Calculated properties

1. Li2EuGeS4 (I-42m): r²SCAN+rVV10 binding energy per atom relative to free atoms 4.18 eV atom⁻¹
2. NaLuS2 (R-3m): OFR2 unit-cell parameter a 3.852 Å, lattice parameter c 19.639 Å; vs measured: a = 3.891 Å (X-ray diffraction)